Computed values

Q: What does AM05 give for hexagonal FeGe (space group P6/mmm, #191)?
A: The formation energy is -0.2 eV/atom.

Q: What does vdW-DF2 give for spinel Cr$_{2}$CdSe$_{4}$?
A: The bulk elastic modulus is 56 GPa.
Experimentally, it has a bulk modulus of 81 GPa (powder, 300 K, synchrotron XRD in helium).

Q: What does rev-vdW-DF2 give for layered LiCoO2 (remark: without LO-TO splitting)?
A: The highest-frequency Γ mode without LO–TO splitting is 578 cm⁻¹.
Experiment gives it a highest zone-centre phonon of 595 cm⁻¹ (rhombohedral layered, Raman spectroscopy).

Q: What does HSEsol give for scheelite-type PbWO4 (space group I41/a)?
A: The low-frequency dielectric constant is 24.
Measurements on it find a static permittivity of 21.4 (ceramic, microwave frequency).

Task: estimate the DFT-LDA result for spinel Ti$_{2}$LiO$_{4}$ (space group Fd$\bar{3}$m, #227) (remark: without LO-TO splitting).
Answer: highest-frequency Γ mode without LO–TO splitting 640 cm⁻¹
As measured, Ti2LiO4 (Fd-3m) has a highest zone-centre phonon of 625.4 cm⁻¹ (film, 294 K, polarised Raman scattering).

Q: What does HSE06+D3 give for SiS2-type BeBr$_{2}$?
A: The calculated E$_{g}$ (direct) is 6.68 eV.

Q: What does B3LYP give for monoclinic In$_{2}$Na$_{2}$GeSe$_{6}$ (space group Cc, #9)?
A: The formation energy is -0.8 eV/atom.

Q: What does GGA-PBEsol give for scheelite YLiF$_{4}$?
A: The maximum Gamma-point phonon wavenumber with the LO-TO correction is 570 cm⁻¹.

Task: estimate the r²SCAN+rVV10 result for KH (space group Fm-3m).
Answer: lattice parameter a 5.619 Å
Experimentally, it has a = 5.71 Å (rock salt).

Task: estimate the optB86b-vdW result for hexagonal GaInO$_{3}$ (space group P6$_{3}$/mmc, #194).
Answer: formation energy -1.9 eV/atom

Q: What does PBE0 give for Zr5Pb3 (space group P63/mcm)?
A: The V/N is 23 Å³/atom.
When it is measured, the volume is 23.04 Å³/atom (diffraction).

Q: What does SCAN give for tetragonal Ru$_{2}$CeSi$_{2}$ (space group I4/mmm, #139)?
A: The V/N is 17 Å³/atom.
Experiment gives it a volume of 17.15 Å³/atom (diffraction).

Task: estimate the vdW-DF3-opt2 result for orthopyroxene-type MnGeO$_{3}$.
Answer: formation energy -1.7 eV/atom

Q: What does vdW-DF2 give for CdSiO3 (space group P21/c)?
A: The lattice parameter a is 7.131 Å, the b is 7.438 Å, the unit-cell parameter c is 15.510 Å and the unit-cell angle β is 94.70 °.
Experiment gives it a = 6.946, b = 7.256, c = 15.07 Å (on the paper's own axes).

Task: estimate the revPBE result for orthorhombic AlYO$_{3}$.
Answer: high-frequency dielectric constant ε$_{∞}$ 4.11
When AlYO3 (Pnma) is measured, the electronic permittivity is 3.7 (orthorhombic distorted perovskite (Pbnm), single crystal, along c, 300 K, spectroscopic ellipsometry).

Q: What does RPBE give for monoclinic AuAgTe$_{4}$ (space group P2/c, #13)?
A: The formation energy is -0.1 eV/atom.

Task: estimate the PBE+D3 result for hexagonal Mn$_{3}$Ge (space group P6$_{3}$/mmc, #194).
Answer: spin moment at the Mn site 1.78 μB
When Mn3Ge (P63/mmc) is measured, the ordered moment is 2.5 μB (for Mn, roughly, at 100 K, by neutron diffraction, on a powder).

Q: What does r²SCAN0 give for monoclinic CuBaB$_{2}$O$_{5}$ (space group C2, #5)?
A: The calculated E$_{g}$ (direct) is 5.86 eV.

Q: What does r²SCAN+D3 give for rhombohedral CuSiO$_{3}$·H$_{2}$O (space group R$\bar{3}$, #148)?
A: The bulk elastic modulus is 101 GPa.

Task: estimate the r²SCAN+D4 result for cubic FeS$_{2}$.
Answer: bulk elastic modulus 161 GPa
As measured, FeS2 (Pa-3) has a bulk modulus of 147.5 GPa (pyrite).

Q: What does r²SCAN+rVV10 give for tetragonal ZrSiS (space group P4/nmm, #129)?
A: The polycrystalline shear modulus G is 97.5 GPa, the tensile modulus (isotropic) is 237 GPa, the aggregate Poisson's ratio is 0.213, the elastic constant C$_{11}$ is 278 GPa, the elastic constant C$_{12}$ is 74.7 GPa and the elastic constant C$_{13}$ is 81.7 GPa.

Task: estimate the GGA-PBEsol result for alpha-B$_{6}$O.
Answer: lattice parameter a 5.366 Å and unit-cell parameter c 12.258 Å
In the lab, B6O (R-3m) shows a = 5.37, c = 12.31 Å (rhombohedral, hexagonal axes).

Q: What does r²SCAN+D4 give for rhombohedral Fe$_{2}$LuO$_{4}$ (space group R$\bar{3}$m, #166)?
A: The calculated E$_{g}$ (direct) is 0.46 eV.
In the lab, it shows an optical gap of 0.5 eV (roughly, the onset of charge transfer from Fe²⁺ to Fe³⁺, at an unstated temperature, from optical transmittance, on a single crystal).

Q: What does optB86b-vdW give for A15 V3Sn (space group Pm-3n)?
A: The V/N is 15 Å³/atom.
Experimentally, it has a volume of 15.23 Å³/atom (diffraction).